Calculated properties

- ordered Ba0.25Sr0.25Ca0.5Se2 (#89): DFT (PBEsol) (remark: without LO-TO splitting) highest Γ-point phonon frequency 252 cm^-1
- cubic CsPbBr3 (Pm-3m): HSE06 hybrid DFT bulk elastic modulus 20 GPa; vs measured: CsPbBr3 (orthorhombic perovskite, Pnma): bulk modulus = 17.5 GPa (300 K, high-pressure synchrotron powder XRD)
- SrVB4 (#191): SOGGA V/N 10 Å^3/atom
- VRuCoGa (#216): N12 net magnetic moment μ 0.2 Bohr magnetons per atom; vs measured: VRuCoGa (alloy, Pm-3m): saturation moment per atom = 0.21 μB (5 K, VSM magnetisation isotherm up to 40 kOe)
- CoCu2 (P-3m1): BLYP average DOS within approximately ±0.2 eV of the Fermi level 0.791 states/eV per atom, mean Fermi speed 4.020 10⁵ m/s, DOS spin polarization near EF -58.94 %, maximum atom-resolved spin moment 1.621 μB
- YPdAl5 (#123), uniaxial [100] strain of -0.5%: DFT (PBEsol) average DOS within approximately ±0.2 eV of the Fermi level 0.313 states/eV per atom, elastic strain energy 0.255 meV/atom, σ_uniaxial (tensile > 0) -0.897 GPa
- FePt2Ga (#123): DFT (PBEsol) crystallographic density Dx 15.32 g/cc, average nearest-neighbor distance 2.681 Å, unit-cell parameter a 3.895 Å, c 3.684 Å, mean bond length between the Pt site and its 12 nearest neighbours 2.705 Å
- ordered Pd4Se0.5S0.5 (#81), [100] axis strained by +1.6%, remaining dimensions unchanged: SevenNet-l3i5 (machine-learned potential) elastic strain energy 2.334 meV/atom, σ_uniaxial (tensile > 0) 2.886 GPa
- HfMn2Zn3 (P4/mmm): HSE06 hybrid DFT ΔEf -0.1 eV/atom
- Sb2Se2Te (#166), [0001] axis strained by +2%, remaining dimensions unchanged: rVV10 (remark: doubtful: the gap is so narrow that the bands may be inverted) reciprocal of the direction-averaged inverse hole effective mass 0.157 mₑ
- Mg2IrRhZn4 (#38): vdW-DF-cx average DOS within approximately ±0.2 eV of the Fermi level 0.320 states/eV per atom
- Ni2Cu2Al3 (#107), under biaxial strain of -2.4% in the (001) plane: PET-MAD-S 1.6 (machine-learned potential) elastic strain energy 5.991 meV/atom, ⟨σ∥⟩ (tension positive) -3.210 GPa